We ran DFT-r2SCAN on manganese palladium antimonide (MnPd₅Sb) (P4/mmm, no. 123) and found that its antimony 5p occupation number per atom is 3.2 and its normalized first moment of the occupied Sb 5p projected density of states about E_F is -4.17 eV.
We ran DFT-r2SCAN on Sr₅YIn₆ intermetallic (Immm, no. 71) and found that its main component V_zz of the EFG tensor at Y is -3.74 ×10²¹ V/m² and its η_Q(Y) is 0.70.
When Ba₂MgIn₆ intermetallic (P3̄m1, no. 164) is calculated with DFT-r2SCAN, the mean Ba Bader volume is 29.4 Å3, the mean Mg Bader volume is 10.1 Å3 and the mean In Bader volume is 33.2 Å3.
We ran DFT-r2SCAN on La₆Fe₂Cu intermetallic (Immm, no. 71) and found that its ΔE_f is 0.08 eV per atom.
When scandium phosphide (ScP) (P6₃/mmc, no. 194) is calculated with DFT-r2SCAN, the ε_2 at 3 eV excluding the intraband (Drude) term is 12 and the ε_2 at 5 eV excluding the intraband (Drude) term is 8.3.
When Fe₃Sb₄O₆F₆ (R3m, no. 160) is calculated with r²SCAN+U, the effective mass of electrons in the (001) plane is 0.61 m0 and the electron effective mass along c is 0.60 m0.
When Pb₃(AsO₄)₂ (R3̄m, no. 166) is calculated with DFT-r2SCAN, the mean Bader charge on lead atoms is 1.51 e, the mean Bader charge on arsenic atoms is 2.79 e and the mean Bader charge on oxygen atoms is -1.26 e.
When thallium uranium vanadium selenide (Tl₃U₃VSe₈) (R3̄m, no. 166) is calculated with r²SCAN+rVV10, the V/N is 29.8 Å^3/atom.
We ran DFT-r2SCAN on La₂N₂Te (C2/c, no. 15) and found that its Pugh's ratio B/G is 1.68, its compressional wave velocity is 4.45 km/s, its transverse elastic wave velocity v_t is 2.57 km/s, its mean sound speed is 2.85 km/s, its θ_Debye is 302 K and its minimum lattice contribution to the thermal conductivity is 0.68 W/(m·K).
We ran r²SCAN shifted to the HSE06 gap with spin–orbit coupling on potassium sodium thallium bromide (K₂Na₃TlBr₆) (C2/m, no. 12) and found that its lowest photon energy with direct absorption coefficient α_dir ≥ 1 μm⁻¹ is 4.24 eV, its theoretical absorption threshold measured from the band-gap energy is 0.16 eV, its lowest photon energy with direct absorption coefficient α_dir ≥ 10 μm⁻¹ is 4.49 eV, its direct absorption coefficient at 589 nm is 0.00 per μm and its ideal solar cell efficiency for a 0.5 μm thick absorber with direct absorption only is 0.0 %.
We ran DFT-r2SCAN on barium palladium gallium phosphide (Ba₂Pd₆GaP) (R3̄m, no. 166) and found that its gallium 4p occupation number per atom is 2.3, its normalized first moment of the occupied Ga 4p projected density of states about E_F is -2.48 eV, its phosphorus 3p occupation number per atom is 3.8 and its normalized first moment of the occupied P 3p projected density of states about E_F is -3.96 eV.
We ran DFT-r2SCAN on Ba₈Mg₂Au intermetallic (C2/m, no. 12) and found that its shear modulus μ is 6.9 GPa, its Young's modulus E is 17.6 GPa, its Poisson's ratio is 0.27, its mass per unit volume is 4.19 g/cm³, its bulk modulus is 12.7 GPa and its A_U is 0.45.
We ran DFT-r2SCAN on LaRh2Ir (R-3m) and found that its mean La Bader volume is 19.6 Å3, its mean Rh Bader volume is 17.3 Å3 and its mean Ir Bader volume is 18.9 Å3.
When magnesium gallium aluminum oxide (MgGaAlO₄) (P4₁22, no. 91) is calculated with DFT-r2SCAN, the linear pressure coefficient of E_g is 43.1 meV/GPa, the theoretical volumetric deformation potential of the energy gap is -8.86 eV, the theoretical logarithmic volume derivative of the minimum direct bandgap is -8.86 eV and the bulk modulus is 206 GPa.
When C10H14O2 (Cc) is calculated with r²SCAN+rVV10 shifted to the HSE06 gap, the n (E ∥ b, λ = 589 nm) is 1.57, the refractive index (589 nm, 7° from c) is 1.66 and the refractive index at 589 nm nearly parallel to a* is 1.72.
When Pt₄Zn intermetallic (I4/m, no. 87) is calculated with DFT-r2SCAN, the ε_2 at 3 eV excluding the intraband (Drude) term is 13 and the ε_2 at 5 eV excluding the intraband (Drude) term is 5.6.
When Ni6GaAl3 (P21/m) is calculated with DFT-r2SCAN, the Ni 3d partial density of states at the Fermi level per eV per Ni atom is 0.62, the Ga 4s partial density of states at the Fermi level per eV per Ga atom is 0.052, the Ga 4p partial density of states at the Fermi level per eV per Ga atom is 0.28 and the Al 3p partial density of states at the Fermi level per eV per Al atom is 0.24.
We ran r²SCAN+U on calcium bismuth chromium oxide (Ca₂BiCrO₆) (Cmc2₁, no. 36) and found that its mean Ca Bader volume is 12.1 Å3, its mean Bi Bader volume is 19.9 Å3, its mean Cr Bader volume is 7.9 Å3 and its mean O Bader volume is 15.6 Å3.
We ran DFT-r2SCAN on ZrCuP (P-6m2) and found that its small-sphere absorption in water over the 400–700 nm range is 15 μm²/μm³ and its small-sphere absorption in water over the 700–1350 nm range is 5.2 μm²/μm³.
When Fr3OI (P63/mmc) is calculated with DFT-HSE06, the theoretical E_g is 2.46 eV.
When Ca2AcSnN (P4/mmm) is calculated with r²SCAN+rVV10, the real part ε_1 of the complex permittivity for 633 nm light is 10 and the Im(ε) at 633 nm is 7.9.
We ran DFT-HSE06 on yttrium molybdenum oxide (YMoO₃) (Pnma, no. 62) and found that its largest unsigned sphere-projected magnetic moment among molybdenum sites is 1.62 μB.
We ran DFT-r2SCAN on Y7Rh3 (P63mc) and found that its spontaneous magnetization is 0.014 T and its degree of spin polarisation at the Fermi energy is 8 %.
When GdCuPb (P63mc) is calculated with DFT-r2SCAN, the ΔE_f is -0.48 eV per atom.
When Yb₂Ti(BO₃)₂ (C2/m, no. 12) is calculated with DFT-HSE06, the largest unsigned sphere-projected magnetic moment among titanium sites is 1.28 μB.
We ran DFT-r2SCAN on NiPtGa intermetallic (P6₃/mmc, no. 194) and found that its unscreened plasma energy of the conduction electrons is 4.84 eV, its smallest principal Drude plasma energy ħω_p is 3.19 eV, its energy of the lowest plasmon mode is 14.16 eV, its localised surface plasmon Q factor (−ε_1/ε_2) for 633 nm light is 0.08, its absorptance averaged over the solar spectrum in the opaque limit is 40 % and its luminous transmittance of a 10 nm thick film is 23 %.
When Ce₄O₄S₃ (Pbam, no. 55) is calculated with DFT-r2SCAN, the mean Bader charge on cerium atoms is 2.16 e, the mean Bader charge on oxygen atoms is -1.24 e and the mean Bader charge on sulfur atoms is -1.22 e.
We ran DFT-r2SCAN on ordered ZrSe₀.₅S₁.₅ (C2/m, no. 12) and found that its r2SCAN-calculated gap in the absence of spin-orbit effects is 0.94 eV.
When FeSn2F11 (Ibam) is calculated with r²SCAN+U shifted to the HSE06 gap, the refractive index n along [100] at λ = 589 nm is 1.53, the n (E ∥ b, λ = 589 nm) is 1.57 and the n (E ∥ c, λ = 589 nm) is 1.54.
We ran r²SCAN+rVV10 on CrSI (Pmmn, no. 59) and found that its net spin moment is 1.00 μ_B/atom.
When Ca₂LaMg₉ intermetallic (R3̄m, no. 166) is calculated with DFT-r2SCAN, the perceptual lightness L* is 84, the a* (CIELAB colour) is 6, the b* coordinate in CIELAB colour space is 0.00 and the C*_ab is 6.
When calcium copper vanadium oxide (CaCuV₂O₇) (P2/c, no. 13) is calculated with r²SCAN+U, the V/N is 13.8 Å^3/atom. In the lab, it shows a volume of 13.67 Å³/atom (diffraction).